Relaxed structures from a DFT study of Y on B's site in BAs (F-43m); Y relaxed off the site

They can include metastable forms, forms that only their symmetry keeps from distorting, and reference structures, such as a clean host or a free molecule. Many lattices were held, and may come from another functional.

A supercell with the defect (32 As, 31 B and 1 Y atoms, charge +2), relaxed in r2SCAN:
64
Lattice="0 9.573 0 -9.573 0 0 0 0 9.573" pbc="T T T"
Y -0.513 0.51 0.607
As -3.584 1.156 1.17
As -5.916 3.63 1.199
As -1.157 3.583 1.17
As -3.631 5.915 1.199
As -8.351 5.963 1.189
As -5.964 8.351 1.189
As -7.919 1.496 1.469
As -1.499 7.917 1.471
B -9.493 2.439 2.44
B -4.749 2.376 2.384
B -2.377 4.748 2.384
B -7.156 4.783 2.394
B -9.527 7.084 2.444
B -4.784 7.155 2.394
B -7.085 9.527 2.444
B -2.441 9.492 2.441
As -5.922 1.189 3.635
As -1.161 1.16 3.597
As -8.342 3.635 3.648
As -3.574 3.573 3.585
As -1.19 5.921 3.635
As -5.979 5.978 3.602
As -3.637 8.341 3.648
As -8.362 8.361 3.6
B -7.151 2.386 4.79
B -2.379 2.378 4.76
B -9.541 4.81 4.815
B -4.774 4.773 4.778
B -7.172 7.171 4.798
B -2.387 7.151 4.79
B -9.55 9.549 4.79
B -4.811 9.54 4.816
As -3.624 1.185 5.932
As -1.186 3.624 5.931
As -8.351 1.186 5.973
As -5.973 3.594 5.987
As -8.373 6.009 6.012
As -3.594 5.972 5.987
As -6.011 8.372 6.013
As -1.186 8.35 5.973
B -9.526 2.452 7.078
B -2.452 9.526 7.078
B -4.775 2.384 7.16
B -7.168 4.798 7.171
B -2.385 4.775 7.16
B -9.557 7.204 7.21
B -4.798 7.167 7.171
B -7.205 9.556 7.21
As -1.407 1.407 7.984
As -5.961 1.184 8.355
As -8.357 3.601 8.356
As -3.617 3.616 8.357
As -6.002 6.001 8.377
As -1.185 5.96 8.355
As -3.601 8.357 8.356
As -8.448 8.447 8.467
B -2.413 2.412 9.502
B -7.073 2.46 9.51
B -4.8 4.799 9.536
B -2.461 7.072 9.51
B -9.549 4.782 9.554
B -7.195 7.195 9.561
B -4.783 9.549 9.554

A supercell with the defect (108 As, 107 B and 1 Y atoms, charge +2), relaxed in r2SCAN:
216
Lattice="0 14.3596 0 -14.3596 0 0 0 0 14.3596" pbc="T T T"
B -9.567 0 0.003
B -9.582 9.579 0
B -0.004 9.563 0.003
B -11.998 11.991 0.003
Y -0.522 0.632 0.522
As -8.367 1.197 1.198
As -3.597 1.171 1.165
As -5.978 3.588 1.188
As -1.171 3.606 1.171
As -10.69 3.666 1.201
As -13.152 5.994 1.197
As -8.355 6 1.199
As -3.591 5.982 1.19
As -10.763 8.376 1.199
As -6.001 8.355 1.197
As -1.199 8.37 1.199
As -3.658 10.695 1.192
As -13.156 10.753 1.204
As -8.374 10.763 1.199
As -10.75 13.153 1.203
As -5.989 13.151 1.195
As -1.377 12.785 1.376
As -12.709 1.46 1.502
B -9.546 2.397 2.399
B -4.772 2.386 2.386
B -11.943 4.807 2.396
B -7.168 4.784 2.391
B -2.391 4.775 2.39
B -14.356 7.176 2.394
B -9.56 7.181 2.395
B -4.787 7.17 2.394
B -11.958 9.559 2.398
B -7.18 9.562 2.394
B -2.4 9.55 2.4
B -4.8 11.946 2.39
B -9.56 11.953 2.399
B -2.419 14.277 2.418
B -7.175 14.352 2.391
B -14.279 2.444 2.455
B -14.342 11.842 2.487
B -11.848 14.307 2.499
As -5.975 1.188 3.586
As -1.165 1.171 3.596
As -8.358 3.598 3.596
As -3.583 3.582 3.582
As -13.13 3.651 3.646
As -10.754 6 3.6
As -5.978 5.98 3.59
As -1.19 5.982 3.591
As -13.159 8.37 3.6
As -8.373 8.379 3.596
As -3.595 8.364 3.595
As -10.764 10.764 3.594
As -5.99 10.76 3.596
As -13.153 13.139 3.612
As -3.621 13.14 3.62
As -8.364 13.158 3.598
As -10.687 1.201 3.668
As -1.192 10.695 3.658
B -11.946 2.393 4.81
B -7.167 2.388 4.784
B -2.386 2.386 4.772
B -14.354 4.814 4.813
B -9.564 4.784 4.788
B -4.781 4.779 4.781
B -11.958 7.181 4.795
B -7.176 7.174 4.786
B -2.394 7.17 4.786
B -14.355 9.526 4.83
B -9.57 9.568 4.793
B -4.788 9.563 4.787
B -11.955 11.949 4.804
B -2.39 11.946 4.8
B -7.179 11.953 4.793
B -14.34 14.339 4.8
B -9.523 14.34 4.834
B -4.801 14.347 4.801
As -13.152 1.195 5.992
As -8.353 1.203 6.001
As -3.587 1.188 5.975
As -10.755 3.601 5.998
As -5.978 3.592 5.977
As -1.189 3.588 5.978
As -13.153 6.003 6.003
As -8.372 5.987 5.986
As -3.591 5.98 5.978
As -10.767 8.382 5.992
As -5.985 8.375 5.985
As -1.197 8.355 6.001
As -13.16 10.757 5.998
As -8.379 10.769 5.991
As -3.596 10.76 5.989
As -10.761 13.157 5.999
As -5.994 13.157 5.993
As -1.195 13.151 5.989
B -14.355 2.392 7.176
B -9.564 2.392 7.184
B -4.785 2.388 7.166
B -11.958 4.793 7.183
B -7.177 4.782 7.176
B -2.392 4.784 7.167
B -14.356 7.188 7.191
B -9.57 7.178 7.182
B -4.787 7.174 7.176
B -11.962 9.572 7.193
B -7.182 9.566 7.182
B -2.394 9.562 7.179
B -14.356 11.958 7.185
B -9.574 11.958 7.193
B -4.794 11.954 7.179
B -7.186 14.346 7.185
B -11.96 14.355 7.186
B -2.392 14.352 7.175
As -10.764 1.199 8.376
As -6.002 1.203 8.353
As -1.198 1.197 8.366
As -13.158 3.599 8.367
As -8.377 3.597 8.376
As -3.596 3.598 8.357
As -10.767 5.992 8.382
As -5.986 5.987 8.372
As -1.199 6 8.355
As -13.162 8.387 8.389
As -8.38 8.381 8.38
As -3.596 8.379 8.373
As -10.774 10.774 8.391
As -5.992 10.769 8.379
As -1.199 10.763 8.373
As -13.163 13.162 8.379
As -8.385 13.163 8.385
As -3.599 13.158 8.364
B -2.399 2.397 9.546
B -14.349 4.828 9.529
B -4.835 14.34 9.523
B -9.579 -0.001 9.578
B -0.003 0 9.567
B -11.961 2.398 9.562
B -7.184 2.392 9.563
B -9.572 4.79 9.571
B -4.788 4.784 9.564
B -11.961 7.189 9.576
B -7.182 7.178 9.57
B -2.395 7.181 9.56
B -9.577 9.573 9.577
B -4.793 9.568 9.57
B 0 9.579 9.581
B -11.972 11.971 9.587
B -7.193 11.958 9.573
B -2.399 11.953 9.56
As -3.669 1.201 10.687
As -1.201 3.666 10.69
As -1.204 13.153 10.749
As -13.155 1.201 10.75
As -8.377 1.199 10.764
As -10.765 3.592 10.765
As -5.998 3.601 10.755
As -13.159 5.995 10.761
As -8.382 5.992 10.767
As -3.6 6 10.753
As -10.775 8.391 10.775
As -5.993 8.382 10.766
As -1.199 8.376 10.763
As -13.176 10.791 10.789
As -8.391 10.774 10.774
As -3.594 10.764 10.764
As -10.783 13.178 10.783
As -5.999 13.157 10.761
B -2.499 14.307 11.847
B -4.81 2.393 11.946
B -14.341 2.469 11.857
B -2.396 4.807 11.943
B -9.563 2.398 11.961
B -11.956 4.792 11.956
B -7.183 4.793 11.958
B -14.357 7.182 11.96
B -9.576 7.189 11.961
B -4.795 7.181 11.958
B -11.973 9.583 11.973
B -7.194 9.572 11.961
B -2.398 9.559 11.958
B -4.804 11.949 11.955
B -9.587 11.971 11.971
B -0.003 11.991 11.998
B -11.987 14.358 11.986
B -7.187 14.355 11.96
As -1.502 1.46 12.709
As -3.647 3.651 13.129
As -10.751 1.201 13.155
As -5.992 1.195 13.152
As -13.155 3.605 13.155
As -8.367 3.599 13.158
As -10.762 5.995 13.159
As -6.004 6.003 13.153
As -1.198 5.994 13.152
As -13.164 8.381 13.163
As -8.389 8.387 13.162
As -3.6 8.37 13.159
As -10.79 10.791 13.176
As -5.998 10.757 13.16
As -1.204 10.753 13.155
As -3.612 13.139 13.152
As -8.38 13.162 13.163
As -13.236 13.26 13.235
B -2.455 2.444 14.279
B -11.858 2.469 14.34
B -14.343 4.8 14.343
B -9.529 4.827 14.348
B -2.487 11.842 14.342
B -4.801 14.339 14.34
B -7.177 2.392 14.354
B -4.813 4.814 14.353
B -11.96 7.182 14.357
B -7.191 7.188 14.355
B -2.394 7.176 14.356
B -4.831 9.526 14.354
B -7.185 11.958 14.355

A supercell with the defect (32 As, 31 B and 1 Y atoms, charge +2), relaxed in HSE06 with r2SCAN's correction to the forces for the k-mesh:
64
Lattice="0 9.5368 0 -9.5368 0 0 0 0 9.5368" pbc="T T T"
Y -0.456 0.603 0.526
As -3.579 1.157 1.166
As -5.905 3.622 1.199
As -1.163 3.577 1.164
As -8.332 5.947 1.187
As -3.619 5.905 1.204
As -5.951 8.32 1.186
As -1.425 7.962 1.393
As -7.867 1.513 1.527
B -9.47 2.44 2.441
B -4.738 2.375 2.374
B -2.376 4.737 2.377
B -7.137 4.776 2.385
B -9.507 7.065 2.433
B -4.768 7.139 2.386
B -7.067 9.476 2.447
B -2.414 9.473 2.406
As -5.908 1.194 3.627
As -1.167 1.16 3.58
As -8.323 3.637 3.639
As -3.572 3.563 3.574
As -1.201 5.907 3.617
As -5.964 5.961 3.589
As -8.347 8.324 3.595
As -3.617 8.32 3.617
B -2.375 2.376 4.74
B -7.138 2.39 4.774
B -9.518 4.81 4.797
B -4.765 4.763 4.76
B -7.153 7.148 4.781
B -2.388 7.134 4.764
B -9.525 9.522 4.771
B -4.791 9.504 4.788
As -3.626 1.191 5.907
As -1.195 3.615 5.911
As -1.194 8.319 5.948
As -8.331 1.182 5.95
As -5.964 3.585 5.967
As -8.353 5.99 5.996
As -3.592 5.956 5.962
As -5.991 8.341 5.984
B -9.502 2.44 7.06
B -4.77 2.388 7.136
B -7.153 4.782 7.147
B -2.385 4.769 7.132
B -4.79 7.143 7.143
B -2.465 9.475 7.051
B -9.531 7.187 7.183
B -7.174 9.529 7.169
As -1.482 1.435 7.916
As -5.95 1.181 8.325
As -8.343 3.587 8.333
As -3.621 3.62 8.326
As -1.191 5.944 8.325
As -5.997 5.984 8.347
As -3.606 8.321 8.333
As -8.416 8.425 8.419
B -7.066 2.444 9.48
B -2.427 2.418 9.47
B -9.523 4.775 9.518
B -4.79 4.802 9.504
B -2.452 7.057 9.484
B -7.181 7.18 9.526
B -4.774 9.521 9.52

A supercell with the defect (32 As, 31 B and 1 Y atoms, charge +2), relaxed in PBEsol with r2SCAN's correction to the forces for the k-mesh:
64
Lattice="0 9.5552 0 -9.5552 0 0 0 0 9.5552" pbc="T T T"
Y -0.512 0.109 0.821
As -3.583 1.181 1.179
As -5.914 3.645 1.188
As -1.175 3.589 1.164
As -3.66 5.895 1.153
As -8.339 5.978 1.169
As -5.958 8.356 1.169
As -7.991 1.525 1.304
As -1.835 7.69 1.774
B -7.114 0.028 2.361
B -9.516 2.425 2.371
B -4.765 2.398 2.368
B -7.162 4.79 2.371
B -2.392 4.755 2.355
B -9.491 7.169 2.375
B -4.798 7.159 2.377
B -2.505 9.55 2.499
As -5.94 1.212 3.604
As -1.174 1.191 3.604
As -8.33 3.613 3.609
As -3.579 3.588 3.572
As -1.204 5.932 3.626
As -5.985 5.982 3.584
As -8.349 8.405 3.574
As -3.693 8.344 3.696
B -9.542 0.009 4.783
B -4.847 0.025 4.824
B -7.148 2.392 4.764
B -2.389 2.408 4.753
B -9.519 4.79 4.785
B -4.774 4.788 4.754
B -7.167 7.193 4.759
B -2.393 7.165 4.801
As -3.598 1.197 5.934
As -1.184 3.623 5.932
As -8.343 1.208 5.971
As -5.959 3.6 5.963
As -8.358 6.015 5.966
As -3.593 5.967 5.981
As -6.021 8.383 6.009
As -1.184 8.366 5.975
B -2.408 0.03 7.085
B -4.755 2.395 7.128
B -9.518 2.472 7.076
B -7.153 4.821 7.122
B -4.786 7.184 7.142
B -7.211 0.007 7.209
B -2.382 4.776 7.15
B -9.541 7.197 7.171
As -1.198 1.294 8.157
As -5.943 1.206 8.329
As -8.345 3.638 8.312
As -3.568 3.568 8.344
As -5.961 5.984 8.335
As -1.184 5.973 8.333
As -3.584 8.389 8.318
As -8.402 8.382 8.462
B -7.05 2.52 9.44
B -4.772 0.002 9.531
B -2.358 2.379 9.504
B -9.541 4.796 9.53
B -4.783 4.763 9.462
B -2.441 7.127 9.452
B -7.14 7.161 9.521

A supercell with the defect (32 As, 31 B and 1 Y atoms, charge +2), relaxed in PBEsol with r2SCAN's correction to the forces for the k-mesh:
64
Lattice="0 9.5552 0 -9.5552 0 0 0 0 9.5552" pbc="T T T"
Y -0.534 0.536 0.659
As -3.584 1.161 1.165
As -5.912 3.631 1.192
As -1.163 3.582 1.165
As -3.633 5.911 1.192
As -8.343 5.961 1.182
As -5.963 8.341 1.182
As -7.899 1.525 1.476
As -1.527 7.897 1.476
B -9.486 2.447 2.435
B -4.747 2.38 2.372
B -2.379 4.749 2.372
B -7.149 4.783 2.384
B -9.513 7.088 2.429
B -4.781 7.151 2.384
B -7.087 9.515 2.429
B -2.445 9.488 2.435
As -5.921 1.195 3.623
As -1.169 1.167 3.593
As -8.333 3.64 3.644
As -3.578 3.576 3.576
As -1.197 5.92 3.623
As -5.977 5.975 3.592
As -3.642 8.331 3.644
As -8.357 8.355 3.591
B -2.382 2.384 4.748
B -7.144 2.391 4.776
B -9.53 4.816 4.807
B -4.772 4.774 4.764
B -2.389 7.146 4.776
B -7.167 7.169 4.784
B -9.54 9.542 4.78
B -4.814 9.532 4.807
As -3.625 1.191 5.919
As -1.193 3.623 5.919
As -8.342 1.191 5.961
As -5.969 3.595 5.974
As -8.367 6.013 6.004
As -3.597 5.967 5.974
As -1.193 8.34 5.961
As -6.015 8.365 6.004
B -4.771 2.389 7.143
B -9.514 2.459 7.06
B -2.387 4.773 7.143
B -2.457 9.516 7.06
B -7.161 4.8 7.151
B -9.545 7.209 7.202
B -4.798 7.163 7.151
B -7.207 9.547 7.202
As -1.389 1.387 7.98
As -5.959 1.188 8.336
As -8.352 3.604 8.335
As -3.612 3.61 8.342
As -1.19 5.958 8.336
As -3.606 8.35 8.335
As -6.001 5.999 8.356
As -8.462 8.46 8.477
B -2.404 2.406 9.484
B -7.067 2.47 9.478
B -9.538 4.783 9.532
B -4.797 4.799 9.508
B -2.468 7.069 9.478
B -7.192 7.194 9.537
B -4.781 9.54 9.532
